Computed values

Within WC, Os1 Te1 Ti1 [No. 216] is found to have a volume of 19.4 Å³ per atom. Cu1 Ga2 Pd1 [No. 123] was studied in DFT (PBEsol), where its volume equals 13.8 Å³ per atom. B4P2AsSb [Pmm2] was studied in DFT (PBEsol), where its volume equals 13.5 Å³ per atom. Mo9 Nb1 W2 [No. 71] (-0.75% biaxial strain parallel to (010)) was studied in r2SCAN meta-GGA, where its volume equals 15.7 Å³ per atom. In1 Mg2 O6 Sb1 [No. 146] was studied in r2SCAN meta-GGA, where its volume equals 11.2 Å³ per atom. Within HSE06 hybrid DFT, TaPd2Zn [Fmmm] is found to have a volume of 15.1 Å³ per atom. Al4AsSb3 [P3m1] was studied in DFT-LDA, where its volume equals 26.9 Å³ per atom. Within PBEsol+D3(BJ), K1 Mg4 Sb3 [No. 123] is found to have a volume of 27.7 Å³ per atom. In1 Na1 S2 [No. 5] was studied in DFT (PBEsol), where its volume equals 22.7 Å³ per atom. Measurements on In1 Na1 S2 (R-3m) find a volume of 20.76 Å³/atom (diffraction). Au1 Ca1 Sb1 [No. 186] (uniaxial strain ε = -1.2% along [11̄00]) was studied in r2SCAN meta-GGA, where its volume equals 25.1 Å³ per atom. Experimentally, unstrained Au1 Ca1 Sb1 (P63/mmc) has a volume of 23.85 Å³/atom (diffraction). Within HSE12, Co2 Ni1 Sn2 [No. 187] (remark: not the ground state; doubtful) is found to have a volume of 16.6 Å³ per atom. ordered SrTe₀.₅S₀.₅ [No. 123] was studied in PET-OMat-S+D3(BJ) (machine-learned potential), where its volume equals 31.9 Å³ per atom. Within SevenNet-l3i5 (machine-learned potential), Ba1 Ge2 O3 [No. 74] is found to have a volume of 19.5 Å³ per atom. Bi2 Br1 I1 Se2 [No. 6] (uniaxial strain ε = +1.6% along [001]) was studied in DFT-LDA, where its volume equals 31.5 Å³ per atom. Al1 As6 Ga2 In3 [No. 156] was studied in GFN1-xTB (tight binding), where its volume equals 24.9 Å³ per atom. hexagonal WN [No. 187] (+1% biaxial strain parallel to (101̄0)) was studied in SevenNet-0 (machine-learned potential), where its volume equals 10.5 Å³ per atom. As measured, unstrained WN (P-6m2) has a volume of 10.23 Å³/atom (diffraction). Within PET-OMat-S (machine-learned potential), beta-ThCl₄ is found to have a volume of 28.5 Å³ per atom. In experiments on it, the volume is 26.88 Å³/atom (diffraction). Within WC, ordered Ge₀.₂₅Si₀.₇₅ [No. 115] (+1.5% biaxial strain parallel to (001)) is found to have a volume of 21.1 Å³ per atom. Within r2SCAN meta-GGA, MoNb5N6 [P-6m2] is found to have a volume of 10.6 Å³ per atom. Within PET-OMat-S (machine-learned potential), Al2 As1 In2 P3 [No. 156] is found to have a volume of 24.2 Å³ per atom. Within DFT (PBEsol), C2 N2 Ti3 V1 [No. 65] is found to have a volume of 9.3 Å³ per atom. La1 N1 P1 Zn1 [No. 160] was studied in HSE06 hybrid DFT, where its volume equals 20.0 Å³ per atom. Within HSE06 hybrid DFT, Pd3 Zn1 [No. 221] (+0.75% biaxial strain parallel to (001)) is found to have a volume of 14.6 Å³ per atom. B1 Ru2 [No. 58] was studied in r2SCAN meta-GGA, where its volume equals 11.7 Å³ per atom. Within DFT (PBEsol), SnPtO4 [Cmmm] is found to have a volume of 11.5 Å³ per atom. SbNbO4 [I41/a] was studied in r2SCAN meta-GGA, where its volume equals 12.7 Å³ per atom. Experiment gives SbNbO4 (Pna21) a volume of 13.47 Å³/atom (diffraction). HfSSe [P3m1] was studied in rVV10, where its volume equals 24.2 Å³ per atom. Within DFT (PBEsol), CuHg2GaSe4 [I-4] is found to have a volume of 24.9 Å³ per atom. Within MACE-MPA-0 (machine-learned potential), Al1 Ga5 N4 Sb2 [No. 25] is found to have a volume of 16.2 Å³ per atom. Within rev-vdW-DF2, 1T-NbTe₂ (uniaxial strain ε = -1% along [11̄00]) is found to have a volume of 27.7 Å³ per atom. In experiments on unstrained NbTe2 (C2/m), the volume is 26.20 Å³/atom (diffraction). Zr3TiP2Te4 [Pm] was studied in HSE06+D3(BJ), where its volume equals 22.3 Å³ per atom. Within r2SCAN+D4, Ag1 Cl4 Cu3 [No. 121] (+0.8% biaxial strain parallel to (001)) is found to have a volume of 20.6 Å³ per atom.